Simulation summary

crystal; symmetry; case; functional; remark; computed largest spacing between adjacent energy levels near the Fermi level [eV]; experiment
monoclinic Zn3Ta2O8; C2/c, no. 15; Sb-for-Zn substitution (SbZn) (site 2 of 2), substitution level 1/6; DSH; doubtful; 2.427; undoped Zn3Ta2O8 (C2/c): band gap 4.5 eV (powder, UV-Vis diffuse reflectance)